PBEsol+DMFT gives MoSi3C4 (Pmm2) (Pm order) a max. long-lived d moment (PM state) of 0.397 μ_B, a largest instantaneous d-shell magnetic moment of 1.800 μ_B and a quasiparticle mass enhancement factor m*/mb of 1.310. HSE06+D3(BJ) gives trigonal Pt₅S₂Se₄Te₄ (No. 156) (remark: doubtful: it includes the strain energy of another functional's geometry) an enthalpy of formation of -0.42 eV/atom. PET-OMat-S (machine-learned potential) predicts that orthorhombic Sr₂CuF₆ (No. 64) (uniaxial strain ε = +1% along [100]) has a strain energy of 0.442 meV per atom and a uniaxial normal stress (compression negative) of 0.913 GPa. SCAN+rVV10 gives trigonal In₂Al₆As₇Sb (No. 156) a volume of 24.7 A^3/atom. DFT (r2SCAN) predicts that BaSrTiRuO6 (F-43m) (+3% uniaxial strain along [111]) has a net spin moment of 0.20 Bohr magnetons per atom. TPSS predicts that hcp Mg (No. 194) (under biaxial strain of +2% in the (0001) plane) has an average electron speed at the Fermi level of 10.04 10⁵ m/s. DFT (r2SCAN) gives Ti3ZrBi2P2 (P3m1) (on the lattice of Hf3ZrBi2P2) a mean distance to the closest neighbouring atom of 2.662 Å and a mean distance d_avg of the 3 nearest atoms from the Ti site of 2.528 Å. SevenNet-l3i5+D3(BJ) (machine-learned potential) predicts that orthorhombic SeO₂Cl₂ (No. 43) (remark: doubtful: it relaxed to a cell whose proportions differ from the given one's by over 8%) has an enthalpy of formation of -0.37 eV/atom. hybrid DFT (HSE06) predicts that tetragonal Fe₅WSi₄ (No. 123) has a calculated electronic band gap of 0.00 eV. PET-OMAD-S (machine-learned potential) gives rhombohedral Pb₃SnS₃Se (No. 160) a K0 of 53 GPa. vdW-DF3-opt2 gives ScZr4In (Cmmm) a volume of 22.3 A^3/atom. PET-MAD-S 1.6 (machine-learned potential) gives tetragonal BaSr₃Pd (No. 107) an enthalpy of formation of -0.27 eV/atom. DFT (PBEsol) gives tetragonal FePt₂Cd (No. 123) a uniaxial magnetocrystalline anisotropy constant Ku (positive for easy axis) of -4.448 MJ/m³, an orbital moment of the most magnetic element of 0.063 μ_B, a Poisson's ratio (Voigt–Reuss–Hill average) of 0.334, a longitudinal sound speed in the polycrystalline material of 4.331 km/s, a polycrystalline shear wave velocity of 2.164 km/s and a Debye temperature derived from elastic moduli of 292.6 K. DFT (r2SCAN) predicts that tetragonal zircon BiVO4 (I41/amd) (+1.6% biaxial strain in the (100) plane, other dimensions held) (remark: doubtful) has an electron band mass of 1.33 m_e. DFT (PBEsol) gives Ni3Sn (I4/mmm) an enthalpy of formation of -0.20 eV/atom. In the lab, Ni3Sn (P63/mmc) shows a formation enthalpy of -97.3 kJ/mol (298 K). DFT (PBEsol) gives tetragonal Mn₂SiSe₄ (No. 121) a lowest ω_opt(Γ) (< 0 if imaginary) of 52.51 1/cm. optB88-vdW predicts that hexagonal PbS (No. 186) has a calculated electronic band gap of 0.32 eV. Measurements on PbS (phase not stated) find a band gap of 0.41 eV (bulk crystal). hybrid DFT (HSE06) predicts that rhombohedral ZnP₂ (No. 160) ((112̄0) biaxial strain, ε∥ = +1%, ε⊥ = 0) has a calculated electronic band gap of 0.00 eV. In experiments on unstrained ZnP2 (P43212), the band gap is 2.1 eV (single crystal, indirect gap). AM05 predicts that trigonal Ge₃Sn₈C (No. 156) (under biaxial strain of -1.5% in the (0001) plane) has an average DOS within approximately ±0.4 eV of the Fermi level of 0.164 states/eV per atom. PBEsol+SOC gives U3RuRh2Sn3 (P-6) (+1.5% biaxial strain in the (0001) plane, other dimensions held) an average DOS within approximately ±0.2 eV of the Fermi level of 1.727 states/eV per atom, a max. atomic spin moment ms of 1.578 μ_B and a largest absolute orbital contribution to an atom's magnetic moment of 2.312 μ_B. PET-OMat-S (machine-learned potential) gives rhombohedral ZrVFe₃Co (No. 160) an enthalpy of formation of -0.16 eV/atom. BLYP gives Ti4CoCu3 (Pmm2) a net spin moment of 0.01 Bohr magnetons per atom. DFT (r2SCAN) gives beta-MgMoO₄ (No. 12) (uniaxial strain ε = +3% along [100]) a calculated direct band gap of 4.005 eV. As measured, MgMoO4 (C2/m) has an optical gap of 4.97 eV (the energy at which the edge's Urbach tails converge, from 100 to 500 K, by optical absorption, on a single crystal). DFT (r2SCAN) predicts that orthorhombic TaNiB (No. 63) (under 8 GPa pressure) has a volume of 10.7 A^3/atom.